We ran r2SCAN+rVV10 on cubic Ge2 Rb2 Se5 [P4̄3m] and found that its formation energy per atom is -0.8 eV per atom.
We ran r2SCAN on monoclinic Al2 Be1 N4 Sn1 [Pc] and found that its volume is 11 Å3/atom.
We ran r2SCAN on ZrTc4Ge2 [Cmmm] and found that its G-modulus is 91 GPa and its tensile modulus is 236 GPa.
When orthorhombic Al2 B2 Mn3 [Cmmm] is calculated with r2SCAN, the magnetic moment per atom is 0.0 Bohr magnetons per atom.
We ran HSE06 on Tl4In3AlS8 [Cc] and found that its theoretical energy band gap is 2.6 eV.
When the (1̄11) surface plane of triclinic N18 Ta35 W1 [P1] is calculated with r2SCAN, the E_surf is 2.9 J m⁻².
When the (102) surface of CdZn2F6 [P42/mnm] is calculated with r2SCAN, the E_surf is 0.6 J m⁻².
We ran r2SCAN+rVV10 on triclinic Au1 Cs1 Sn15 Te15 [P1] and found that its B_0 is 31 GPa.
When triclinic As24 Be1 Mg11 Si12 [P1] is calculated with r2SCANh, the theoretical energy band gap is 1.9 eV.
We ran r2SCAN on enargite Cu₃AsS₄ and found that its theoretical energy band gap is 0.2 eV. In the lab, it shows a band gap of 1.24 eV.
When cubic Ca1 Ge3 Rh1 [Pm3̄n] is calculated with r2SCAN, the G-modulus is 37 GPa and the tensile modulus is 98 GPa.
We ran HSE06 on orthorhombic O6 Ti2 Zr1 [Pnma] and found that its magnetic moment per atom is 0.0 Bohr magnetons per atom.
We ran r2SCAN on CuAl [Pmma] and found that its formation energy per atom is -0.2 eV per atom. As measured, CuAl (C2/m) has a formation enthalpy of -9.8 kcal/mol (298 K).
When triclinic Mo4 O7 [P1̄] is calculated with r2SCAN, the formation energy per atom is -2.0 eV per atom.
When tetragonal Ag3 Cl10 Rb4 [I4/mmm] is calculated with r2SCAN+rVV10, the density is 3.68 g cm⁻³, the energy relative to competing phases is 4 meV per atom, the cohesive energy E_c is 3.00 eV per atom and the DOS at E_F is 0.26 per eV per atom.
When trigonal I2 Lu1 [P3̄m1] is calculated with r2SCAN+D4, the magnetic moment per atom is 0.0 Bohr magnetons per atom.